Ba2AuO2Cl (R-3m), -1% biaxial strain in the (11-20) plane by DFT-r2SCAN → static dielectric constant ε0 8.5
anticotunnite Li2O, ε_[010] = -0.5%, uniaxial by r2SCAN+D4 → cell volume per atom 7.5 Å³ per atom [observed: unstrained Li2O (Fm-3m): volume = 8.26 Å³/atom (diffraction)]
Zn2Mg3Ag (Amm2) by vdW-DF3-opt2 → mean density of states in a window of roughly ±0.2 eV centred on EF 0.265 states/eV per atom
SnGe13 (I-4m2) by PET-OMat-S (machine-learned potential) → incompressibility 53 GPa
Pb5SSe3Te (I4mm), -2.25% strain along the [001] axis, no transverse cell relaxation by DFT-HSE06 (remark: without LO-TO splitting) → highest optical phonon frequency at Γ 199 cm^-1
Ga2S2Te (Cc), -1.5% uniaxial strain along [100] by DFT (LDA) → cell volume per atom 24.1 Å³ per atom
V2MgTe4 (C2/m) by DFT (LDA) (remark: doubtful: the gap is so narrow that the bands may be crossed or inverted) → calculated bandgap 0.09 eV
Ba4SiGeO4Se4 (Pm) by DFT-r2SCAN → mass density 5.174 g/cc, average nearest-neighbor distance 2.186 Å, unit cell dimension a 6.766 Å, b lattice parameter 6.294 Å, cell length c 8.144 Å, β (conventional cell) 107.6 °
Mo3Ta3Sb2 (R32) by HISS → cell volume per atom 16.9 Å³ per atom
InCdLi2 (F-43m) by SevenNet-l3i5 (machine-learned potential) → enthalpy of formation -0.30 eV/atom
TaSn2 (I4/mcm) by DFT-r2SCAN → cell volume per atom 22.3 Å³ per atom [observed: TaSn2 (Fddd): volume = 22.04 Å³/atom (diffraction)]
Ga12Ru3Fe (Amm2), (001) biaxial strain, ε = +2.4% by DFT-HSE06 → distance from ruthenium to the furthest atom in its first coordination sphere 2.940 Å, relative change in the (001) interplanar spacing -1.280 %